Calculated properties

Compound & Space group & System & Theory & Remark & Result & experiment \\
\hline
RbPdH$_3$ & P6$_3$/mmc, No. 194 & - & HSE & - & minimum optical phonon frequency ω$_{min}$ at the Γ point (imaginary modes negative) -956.2 1/cm & - \\
TiZnIn2 & P4/mmm & on the lattice of ScZnIn2 & r²SCAN & - & basal-plane ρ$_e$-ph at 300 K 16.07 μΩ·cm; phonon-induced electrical resistivity in the c direction at 300 K 15.38 μΩ·cm; total EPC strength λ 0.227; 300 K electron mean free path 11.93 nm & - \\
hexagonal GeO$_2$ & - & +3% biaxial strain in the (0001) plane, other dimensions held & GGA-PBEsol & - & minimum optical phonon frequency ω$_{min}$ at the Γ point (imaginary modes negative) 104.8 1/cm; mean clamped-ion dielectric constant 3.107; static refractive index n(0) averaged over directions 1.763; refractive index difference n$_e$ − n$_o$ 0.021 & unstrained GeO2 (P42/mnm): electronic permittivity 4.1 (in the basal plane); unstrained GeO2 (hexagonal, P3121): size of the birefringence 0.04; unstrained GeO2 (quartz, P3121): refractive index 1.735 \\
YPtAuAg & I$\bar{4}$m2, No. 119 & +0.5% uniaxial strain along [001] & r²SCAN & - & near-Fermi-level density of states (DOS, window half-width ≈ 0.2 eV) 0.465 states/eV per atom; mean Fermi speed 5.125 10⁵ m/s; strain energy per atom -0.002 meV per atom; uniaxial stress σ (positive in tension) 0.296 GPa & - \\
W2Mo2Te5SSe2 & Pm & - & rVV10 & doubtful: it relaxed to a cell whose proportions differ from the given one's by over 8% & cell volume per atom 24.3 Å³ per atom & - \\
TaTi$_2$Ru$_3$ & P4/mmm, No. 123 & - & GGA-PBEsol & - & E$_{form}$ -0.61 eV per atom & - \\
Y$_2$VSbO$_8$ & I$\bar{4}$m2, No. 119 & - & HSE06+BSE & - & exciton binding energy (lowest direct state) 1.966 eV; optical gap (lowest bright exciton) 3.461 eV; refractive index at 589 nm including excitonic effects 1.988 & - \\
BaNiBr$_6$ & R$\bar{3}$m, No. 166 & - & GGA-PBEsol & - & elastic tensor component C$_{33}$ 61.68 GPa; elastic tensor component C$_{44}$ 16.31 GPa; Voigt-Reuss-Hill Poisson ratio ν$_{VRH}$ 0.295; longitudinal wave velocity of the polycrystalline aggregate 2.789 km/s; v$_t$ (polycrystal) 1.503 km/s; Debye temperature from elastic constants 165.6 K & - \\
Be3Cu5S6Se2 & P3m1 & - & MACE-MPA-0 (machine-learned potential) & - & elastic tensor component C$_{44}$ 23.53 GPa; Voigt-Reuss-Hill Poisson ratio ν$_{VRH}$ 0.348; longitudinal wave velocity of the polycrystalline aggregate 5.151 km/s; v$_t$ (polycrystal) 2.489 km/s; Debye temperature from elastic constants 321.2 K & - \\
AlBP$_2$ & P3m1, No. 156 & at 6 GPa & rSCAN & - & cell volume per atom 15.2 Å³ per atom & - \\
CdVO$_3$ & Cmcm, No. 63 & - & GGA-PBEsol & - & arithmetic mean of the Voigt and Reuss shear moduli 21.69 GPa; polycrystalline Young's modulus (Hill) 60.85 GPa; maximum local spin moment 0.737 μB; Voigt-Reuss-Hill Poisson ratio ν$_{VRH}$ 0.403; longitudinal wave velocity of the polycrystalline aggregate 5.512 km/s; v$_t$ (polycrystal) 2.223 km/s & - \\
HgCd4SSe4 & Imm2 & - & r²SCAN & - & cell volume per atom 28.3 Å³ per atom & - \\
ordered Mg$_{0.5}$Cd$_{0.25}$Zn$_{0.25}$Se & R3m, No. 160 & - & LDA & - & cell volume per atom 24.9 Å³ per atom & - \\
Cs$_2$CaBr$_2$I$_2$ & I4/mmm, No. 139 & - & r²SCAN & - & cell volume per atom 44.9 Å³ per atom & - \\
TaHfMo$_2$P$_4$ & Amm2, No. 38 & on the lattice of TaNbMo2P4 & AM05 & - & near-Fermi-level density of states (DOS, window half-width ≈ 0.2 eV) 0.288 states/eV per atom & - \\
ordered In$_{0.8}$Al$_{0.2}$P$_{0.8}$Sb$_{0.2}$ & R3m, No. 160 & on the lattice of In4AlAs4Sb & HSE & - & computed VBM–CBM gap 0.49 eV & - \\
BaNiS$_3$ & P6$_3$/mmc, No. 194 & - & GGA-PBEsol & - & minimum optical phonon frequency ω$_{min}$ at the Γ point (imaginary modes negative) 30.96 1/cm & - \\
Ga$_2$SSe$_2$ & I4$_1$md, No. 109 & - & r2SCAN+rVV10 & - & E$_{form}$ -0.70 eV per atom & - \\
NaMgAs & F-43m & - & GGA-PBEsol & - & cell volume per atom 22.8 Å³ per atom & NaMgAs (P4/nmm): volume 23.18 Å³/atom (diffraction) \\
W3MoS2Se6 & Pmm2 & - & LDA & - & cell volume per atom 19.0 Å³ per atom & - \\
ordered ZnTe$_{0.5}$Se$_{0.5}$ & Cm, No. 8 & - & GGA-PBEsol & - & ρ 4.692 g/cm3; mean NN distance 2.481 Å; unit cell dimension a 15.07 Å; cell length b 4.137 Å; unit-cell parameter c 10.73 Å; angle between the a and c axes of the conventional cell 134.4 deg & - \\
Nb$_3$Au & Pm$\bar{3}$n, No. 223 & - & OFR2 & - & cell volume per atom 17.4 Å³ per atom & volume 17.66 Å³/atom (diffraction) \\
CoSn$_2$ & I4/mcm, No. 140 & - & TM & - & cell volume per atom 17.6 Å³ per atom & volume 18.42 Å³/atom (diffraction) \\
MnFe$_2$Ga & Fm$\bar{3}$m, No. 225 & - & HSE & not the ground state; doubtful & minimum optical phonon frequency ω$_{min}$ at the Γ point (imaginary modes negative) -106.2 1/cm & - \\